{"formula": "AuCuSb", "sg": "F-43m", "xc": "PET-OMat-S (machine-learned potential)", "lowest zone-centre optic mode frequency (negative when imaginary) [1/cm]": 77.28}
{"formula": "C30H18", "sg": "P21/c", "xc": "GW (G₀W₀@r²SCAN)", "calculated VBM–CBM gap [eV]": 4.12}
{"formula": "InPd2Ta", "sg": "P4/mmm", "xc": "PBEsol", "ΔE_f [eV/atom]": -0.31}
{"formula": "Ni3CoY2Si4", "sg": "P-4m2", "case": "+1.5% biaxial strain in the (100) plane", "xc": "PBEsol", "unit-cell parameter c [Å]": 9.644, "density ρ [g/cm³]": 5.963, "average nearest-neighbor distance [Å]": 2.434, "shortest Y nearest-neighbour distance [Å]": 2.986, "longest Y–neighbour distance in the first coordination sphere [Å]": 3.139, "ε_⊥ (normal to the (100) plane) [%]": -1.067}
{"formula": "Zn7SnSe4Te4", "sg": "Pm", "xc": "r²SCAN+rVV10", "density ρ [g/cm³]": 6.564, "average nearest-neighbor distance [Å]": 2.647, "unit-cell parameter a [Å]": 7.955, "unit-cell parameter b [Å]": 3.939, "unit-cell parameter c [Å]": 11.98, "conventional unit-cell parameter β [deg]": 109.0}
{"formula": "In3Ga3NP4As", "sg": "P1", "case": "-1.5% biaxial strain in the (010) plane", "xc": "r²SCAN+D4", "calculated VBM–CBM gap [eV]": 0.75}
{"formula": "HfZrSnTe6", "sg": "P3m1", "case": "+1.6% biaxial strain in the (11-20) plane", "xc": "r²SCAN+rVV10", "calculated VBM–CBM gap [eV]": 0.00}
{"formula": "Mg3Cd2ZnSe6", "sg": "P3m1", "xc": "HSE06", "ΔE_f [eV/atom]": -1.10}
{"formula": "Ir2PuSi2", "sg": "P4/nmm", "case": "+2.25% uniaxial strain along [110]", "xc": "r²SCAN", "remark": "not the ground state", "volume per atom [Å^3/atom]": 17.0}
{"formula": "In7Pb5", "sg": "Pmm2", "xc": "r²SCAN", "calculated VBM–CBM gap [eV]": 0.00}
{"formula": "Pb3PdP4", "sg": "I-42m", "xc": "SCAN", "remark": "doubtful: it includes the strain energy of another functional's geometry", "ΔE_f [eV/atom]": 0.11}
{"formula": "Ta3O8", "sg": "Pmma", "case": "-0.75% uniaxial strain along [010]", "xc": "PBEsol", "volume per atom [Å^3/atom]": 13.3, "expt.": "unstrained Ta3O8 (Pmma): volume 13.02 Å³/atom (diffraction)"}
{"formula": "NiAs-type barium oxide", "sg": "P6_3/mmc", "case": "-1.6% biaxial strain in the (11-20) plane", "xc": "HSE06", "ε_⊥ (normal to the (11-20) plane) [%]": 1.484}
{"formula": "In3AsSb2", "sg": "Cm", "case": "-0.8% uniaxial strain along [010]", "xc": "SG4", "density of states within about 0.2 eV of the Fermi energy [states/eV per atom]": 0.407}
{"formula": "Sn2CdAs2", "sg": "R-3m", "xc": "PET-MAD-S 1.6 (machine-learned potential)", "ΔE_f [eV/atom]": -0.08}
{"formula": "Ag4Au2Pt", "sg": "Cmmm", "xc": "r²SCAN", "density of states within about 0.2 eV of the Fermi energy [states/eV per atom]": 0.280}
{"formula": "K2OsBr6", "sg": "Fm-3m", "xc": "r²SCAN", "unit-cell parameter a [Å]": 10.35, "density ρ [g/cm³]": 4.486, "average nearest-neighbor distance [Å]": 2.750, "shortest Os nearest-neighbour distance [Å]": 2.491, "longest Os–neighbour distance in the first coordination sphere [Å]": 2.491, "expt.": "a = 10.3 Å (K2PtCl6 type)"}
{"formula": "VMnFeIn", "sg": "F-43m", "case": "on the lattice of VMnFeAl", "xc": "WC", "net spin moment [μB per atom]": 0.21}
{"formula": "NbTl2O3F", "sg": "I4mm", "xc": "r²SCAN", "remark": "doubtful", "conduction-band effective mass [m₀]": 0.48}
{"formula": "MgCaO4", "sg": "R-3", "case": "P-1 order with 50% unlike pairs", "xc": "r²SCAN", "hole effective mass m_h* harmonically averaged over directions [m₀]": 1.970, "total energy with respect to the P21/c-ordered phase [meV atom⁻¹]": 32.24}
{"formula": "C16H2Br2F10N4", "sg": "P-1", "case": "at 4 GPa", "xc": "LDA", "remark": "doubtful", "conduction-band effective mass [m₀]": 4.67}
{"formula": "rosiaite (lead metaantimonate)", "xc": "PBEsol", "conduction-band effective mass [m₀]": 0.40}
{"formula": "Zn2Rh4Sc2B", "sg": "I4/mmm", "xc": "HSE06", "remark": "doubtful: it includes the strain energy of another functional's geometry", "ΔE_f [eV/atom]": -0.90}
{"formula": "AuYSi", "sg": "P6_3/mmc", "xc": "HSE06", "ΔE_f [eV/atom]": -0.91}